compound  symmetry  case  method  remark  result  measured
lead zinc telluride (PbZnTe2)  P-4m2  -  AM05  -  calculated minimum vertical band gap 1.314 eV  -
copper aluminum oxide (CuAlO2)  P3m1  -  SevenNet-0 (machine-learned potential)  without LO-TO splitting  highest-frequency Γ mode without LO–TO splitting 818 cm⁻¹  CuAlO2 (delafossite, R-3m): highest zone-centre phonon = 767 cm⁻¹ (powder, Raman spectroscopy)
VHfZrNbO8  I-4  under an applied pressure of 1.5 GPa  HSEsol  -  magnetic moment per atom 0.17 μB/atom  -
AgCu2Al3  P4/mmm  -  PBEsol  -  formation energy -0.12 eV/atom  -
ZnSnN2  R-3m  on the lattice of ZnGeN2  LDA  -  calculated electronic band gap 1.37 eV  -
Ga2AlNAs2  P3m1  -  PBE  -  formation energy -0.23 eV/atom  -
AlGa3O6  R3  +1.5% biaxial strain in the (0001) plane  GFN1-xTB (tight binding)  -  V/N 10.5 Å³ per atom  -
ordered RuSn0.25Si0.75  R3  -  r²SCAN  -  V/N 14.2 Å³ per atom  -
gadolinium cobalt aluminum arsenide (Gd2Co2AlAs)  P4mm  -  PET-OMat-S (machine-learned potential)  -  V/N 19.2 Å³ per atom  -
silver bismuth antimonide (Ag2BiSb)  P-6m2  -  PBEsol  -  density of states N(E) averaged over approximately E_F ± 0.2 eV 0.408 states/eV per atom; average Fermi velocity 8.347 10⁵ m/s  -
MgZn3O4  P3m1  -1.5% biaxial strain in the (10-10) plane  PBE  -  conduction-band effective mass 0.21 m₀  -
copper manganese oxide (Cu6MnO8)  R-3m  -  PBE  -  V/N 10.3 Å³ per atom  -
strontium manganese oxide (SrMn2O4)  C2/c  -  PBE  -  formation energy -2.05 eV/atom  -
CsO3Cl  Pnma  -  rSCAN  -  calculated electronic band gap 6.14 eV  -
Ta3NbCN3  Cm  under an applied pressure of 3 GPa  r²SCAN  -  length of lattice vector a 13.16 Å; unit cell dimension b 3.183 Å; length of lattice vector c 5.496 Å; D_calc 10.94 g/cm3; average distance from each atom to its closest neighbor 2.003 Å; shortest N nearest-neighbour distance 1.984 Å  -
intermetallic AuCuSn8  C222  -  PBEsol  -  density of states N(E) averaged over approximately E_F ± 0.2 eV 0.447 states/eV per atom  -
lead tin arsenide (PbSnAs2)  R3m  -  r²SCAN  -  hole effective mass (harmonic mean over directions) 0.389 m₀  -
Pb2Sn2Se3S  I4/mmm  -  PBE  -  V/N 28.3 Å³ per atom  -
magnesium scandium gallium oxide (MgScGaO4)  R3m  -  LDA  -  conduction-band effective mass 0.41 m₀  -
ordered Ta0.5Nb0.5N  P-6m2  -  PBE  -  density of states N(E) averaged over approximately E_F ± 0.2 eV 0.194 states/eV per atom; average Fermi velocity 4.283 10⁵ m/s  -
intermetallic MnRh2NiAl4  Cmmm  -  PW91  -  density of states N(E) averaged over approximately E_F ± 0.4 eV 0.455 states/eV per atom; near-E_F spin polarization -26.43 %; largest atomic spin magnetic moment 1.091 μB  -
YGaAlN3  Cm  -  LDA  -  hole effective mass (harmonic mean over directions) 1.229 m₀  -
stannite Cu2ZnGeS4  I-42m  -  PBEsol  -  calculated minimum vertical band gap 0.440 eV  band gap = 2.25 eV (stannite, 300 K, direct)
Ti3Sb  Pm-3n  -3% uniaxial strain along [110]  PET-OMAD-S (machine-learned potential)  -  V/N 17.0 Å³ per atom  unstrained Ti3Sb (Pm-3n): volume = 17.76 Å³/atom (diffraction)